Computed values

| compound | symmetry | case | method | remark | result | lab value |
|---|---|---|---|---|---|---|
| P1 Rb1 Zn1 | P6$_{3}$/mmc | - | DFT-PBEsol | doubtful | mean clamped-ion dielectric constant 8.409; average lattice thermal conductivity at 300 K 4.286 W/m-K; in-plane (⊥ c) lattice thermal conductivity at 300 K 5.577 W/m-K; lattice thermal conductivity in the c direction at 300 K 1.704 W/m-K; direction-averaged lattice contribution to the thermal conductivity at 300 K with every element isotopically pure 4.490 W/m-K; n$_{∞}$ (orientational average) 2.900 | - |
| Te (tellurium) | P3$_{1}$21 | - | hybrid DFT (HSE06) | - | theoretical lowest direct bandgap 1.034 eV | band gap 0.32 eV (300 K, direct) |
| In1 K1 Si1 | P$\bar{6}$m2 | lattice fixed to that of KGaSi | DFT (r2SCAN) | - | electronic density of states near the Fermi level (within about 0.2 eV) 0.162 states/eV per atom; average band velocity magnitude at E$_{F}$ 3.358 10⁵ m/s | - |
| Pb2 S2 Se3 Sn3 | Imm2 | - | DFT (r2SCAN) | doubtful: differences from other cells or methods may come from unequal k-meshes, smearings or other settings | Γ-point frequency of the computational cell's topmost phonon branch 207.0 cm^-1 | - |
| As1 La1 O6 Ra2 | Fm$\bar{3}$m | - | DFT-PBEsol | - | mass density 8.390 g cm⁻³; mean nearest-neighbour (NN) spacing 2.146 Å; length of lattice vector a 8.449 Å; ⟨d⟩ from the As site to its 6 NNs 1.874 Å | - |
| Br1 F2 K3 | Immm | uniaxial [100] strain of +1.5% | DD-r²SCANH | - | theoretical lowest direct bandgap 8.441 eV | - |
| monoclinic hafnia | - | uniaxial [100] strain of -3.6% | DFT-PBEsol | - | strain-induced change in total energy 10.38 meV atom⁻¹; uniaxial stress σ (positive in tension) -7.571 GPa | - |
| Cs4Au2PBi | Amm2 | - | optB88-vdW | - | conduction-band effective mass 0.27 m₀ | - |
| ScCuSnS3 | P21/m | on the lattice of YCuSnS3 | DFT-PBEsol | - | lowest Γ-point phonon frequency excluding acoustic modes (imaginary reported as negative) 46.94 cm^-1 | - |
| Cl4 Cs1 K1 Li2 | Cmmm | - | HLE16 | - | conduction-band effective mass 0.66 m₀ | - |
| D019 Fe3Sn | P63/mmc | -1.2% biaxial strain in the (0001) plane | DFT-PBEsol | - | volume per atom 13.0 Å³/atom | unstrained Fe3Sn (P63/mmc): volume 13.98 Å³/atom (diffraction) |
| Al1 Mg1 Ni2 | P4/mmm | - | DFT (LDA) | - | formation energy -0.42 eV/atom | - |